Sc2GaN3 (space group P-3m1), +2.4% biaxial strain in the (0001) plane; PBEsol0; calculated E$_g$^dir 3.926 eV
monoclinic Sc$_2$ZnSiO$_6$ (space group P2$_1$/c); HSEsol; calculated E$_g$^dir 6.280 eV
trigonal HfSiC$_2$ (space group P3m1); GW (G₀W₀@PBE); calculated E$_g$^dir 1.169 eV
tetragonal ordered PbZr$_{0.5}$Ti$_{0.5}$O$_3$ (space group P4mm), uniaxial strain ε = +0.8% along [100]; WC; calculated E$_g$^dir 2.751 eV
rhombohedral B$_6$N$_5$Sb (space group R32); r2SCAN meta-GGA; calculated E$_g$^dir 1.230 eV
rhombohedral ordered AlAs$_{0.5}$Sb$_{0.5}$ (space group R3m), +3.6% shear deformation between [0001] and [1-100]; SCAN; calculated E$_g$^dir 0.792 eV
tetragonal NaBiSSe (space group I4$_1$md), biaxial ε$_∥$ = -0.5%, (110) plane; HSE06@PBE; calculated E$_g$^dir 1.172 eV
monoclinic GeCSe$_4$ (space group Cc); HSE06@PBE; calculated E$_g$^dir 2.004 eV
pyrite-type SnO$_2$; HSE06@PBE; calculated E$_g$^dir 2.495 eV; vs measured: SnO2 (P42/mnm): band gap = 3.59 eV
YScGa2O6 (space group P21/c); DFT-LDA; calculated E$_g$^dir 2.246 eV
Sr2SnTiO6 (space group P4/mmm), at 3 GPa; r2SCAN meta-GGA; calculated E$_g$^dir 3.516 eV
rhombohedral YAlO$_3$ (space group R-3), biaxial ε$_∥$ = +1.5%, (0001) plane; HSE06@PBE; calculated E$_g$^dir 6.522 eV
ScAlN2 (space group R-3m), +2% biaxial strain in the (11-20) plane; HSE06 hybrid DFT; calculated E$_g$^dir 3.795 eV
LaYAl2O6 (space group P4/mmm); HSE06@PBE; calculated E$_g$^dir 5.325 eV
Sc7GaN8 (space group R-3m); DFT (PBE); calculated E$_g$^dir 1.103 eV
CdZnS2 (space group P3m1), -3.6% uniaxial strain along [1-100]; HSE06@PBE; calculated E$_g$^dir 2.338 eV